First-principles data

Calculations on AlNi2LiO4 (#129) with PBE+U yield a calculated E_CBM − E_VBM over the mesh k-points only (may exceed the true E_g, taken as 0 if below 0.1 eV) of 0.59 eV.
Calculations on ordered Ga0.5Al0.5As0.5Sb0.5 (#156) with PBEsol yield a c33 of 127.8 GPa and a c44 of 27.06 GPa.
Calculations on a 2D sheet of Ge5SiP6 (in-plane strain: +4.8%, biaxial) with HSE06+D3(BJ) yield an EA of 4.11 eV.
Calculations on Ru3Ni (P-6m2) (+2% biaxial strain in the (0001) plane) with PET-OMat-S (machine-learned potential) yield a mean atomic volume of 13.5 A^3/atom.
Calculations on FeNi4CuS8 (#216) with MACE-MPA-0 (machine-learned potential) yield a lowest ω_opt(Γ) (< 0 if imaginary) of 113.6 cm⁻¹.
Calculations on Ti4CN3 (#123) (-1% strain applied along the [001] axis) with PET-OMAD-S (machine-learned potential) yield a mean atomic volume of 9.4 A^3/atom.
Calculations on antiperovskite CdCNi3 with PBEsol yield a mean atomic volume of 11.1 A^3/atom.
Calculations on Mn2Nb2TaSc (#44) (biaxially strained by -3% in the (001) plane) with RPBE yield a density of states within about 0.2 eV of the Fermi energy of 0.678 states/eV per atom.
Calculations on GaB5N4P2 (#38) (at a pressure of 0.5 GPa) with GFN1-xTB (tight binding) yield a mean atomic volume of 12.4 A^3/atom.
Calculations on Si5C4Ge (R3m) (at 7.5 GPa) with PET-OMat-S (machine-learned potential) yield a mean atomic volume of 11.9 A^3/atom.
Calculations on NiCoFe14 (#65) (under biaxial strain of -1.5% in the (001) plane, other dimensions fixed) with PBE yield a density of states within about 0.4 eV of the Fermi energy of 0.879 states/eV per atom, a spin polarization near E_F of -1.06 %, a largest on-site spin moment of 2.480 μ_B, an E_strain of 7.527 meV per atom and a mean in-plane stress σ_∥ (positive = tensile) of -6.582 GPa.
Calculations on VAlAs2I2 (#38) (-1.5% strain applied along the [100] axis) with PBE+D3(BJ) yield a mean atomic volume of 24.7 A^3/atom.
Calculations on ordered GaP0.75Sb0.25 (#160) with PBEsol (remark: without LO-TO splitting) yield a highest Γ-point phonon frequency of 364 cm⁻¹.
Experimentally, CdS (phase not stated) has a band gap of 2.4 eV (bulk macrocrystals). With HSE06, we obtain for B1 CdS (initial structure: rock salt) a calculated E_g of 1.25 eV.
With PBE, we obtain for La2SO6 (#15) (under biaxial strain of +1.6% in the (010) plane, other dimensions fixed) (remark: doubtful) an average electron effective mass of 2.48 mₑ.
Calculations on HfSi3C4 (#115) with PBE0 yield a calculated E_g of 2.13 eV.
Calculations on ZrTi3NbN5 (I4mm) with HSE06 yield a calculated E_g of 0.00 eV.
Calculations on CuCo7Nb4 (#10) (+1.5% strain along [001], no Poisson relaxation) with SevenNet-0 (machine-learned potential) yield an E_strain of 2.249 meV per atom and a uniaxial stress (tension positive) of 3.659 GPa.
Calculations on TaZr2HfO8 (#21) with PBE (remark: doubtful) yield a density of states within about 0.4 eV of the Fermi energy of 0.295 states/eV per atom.
When WP (B31, Pnma) is measured, the band gap is 0 eV (a metal, no gap). Calculations on WP (#187) with vdW-DF-C09 yield a calculated E_g of 0.00 eV.
With PBE, we obtain for NbHfBa2O6 (#123) (remark: doubtful: it includes the strain energy of another functional's geometry) a ΔH_f of -3.07 eV atom⁻¹.
Calculations on olivine FePO4 (#62) with rSCAN (remark: not the ground state) yield a total magnetic moment per atom of 0.83 μB/atom.
With PBE, we obtain for Hf2ScKO6 (#38) (at a pressure of 10 GPa) (remark: doubtful) an average electron effective mass of 2.21 mₑ.
Calculations on ordered CdS0.6Se0.4 (#160) (biaxially strained by +2% in the (0001) plane) with r2SCAN yield an E_strain of 6.125 meV per atom and a mean in-plane stress σ_∥ (positive = tensile) of 1.811 GPa.
With HSE06@PBE, we obtain for ordered W0.5Mo0.5Te2 (#8) a calculated E_g of 1.21 eV.
With PBEsol, we obtain for Fe5B2Si (#140) (+1.5% strain along [001], no Poisson relaxation) a density of states within about 0.4 eV of the Fermi energy of 0.857 states/eV per atom, a spin polarization near E_F of -40.55 % and a largest on-site spin moment of 2.136 μ_B.
In experiments on unstrained NbLiO3 (R-3c), a = 5.138, c = 13.499 Å (diffraction). In experiments on unstrained NbLiO3 (ilmenite, R3c), the density is 4.628 g/cm³ (single crystal). Calculations on paraelectric NbLiO3 (#167) (biaxially strained by -2% in the (11-20) plane) with PBE yield a lattice parameter along the a axis of 5.160 Å, a c of 13.51 Å, a ρ of 4.656 g cm⁻³, a mean nearest-neighbor separation of 1.959 Å, a smallest first-neighbour distance of lithium of 1.951 Å and a d_max from Li to its first coordination shell of 1.971 Å.
With PBEsol, we obtain for ordered Ba0.5Ca0.5TiO3 (#25) a mean atomic volume of 12.2 A^3/atom.
With PBE, we obtain for half-Heusler ZnLiP (+0.75% strain applied along the [110] axis) (remark: doubtful) an average electron effective mass of 0.33 mₑ.
With PBEsol, we obtain for AuInTe2 (P-6m2) (at 2 GPa) a density of states within about 0.4 eV of the Fermi energy of 0.455 states/eV per atom.
With PET-OMat-S (machine-learned potential), we obtain for SnGeTe2 (Pm) (+1% biaxial strain in the (001) plane) an E_strain of 1.616 meV per atom and a mean in-plane stress σ_∥ (positive = tensile) of 0.797 GPa.
With PBEsol, we obtain for CdCs2SeSO6 (#160) a calculated E_g of 3.33 eV.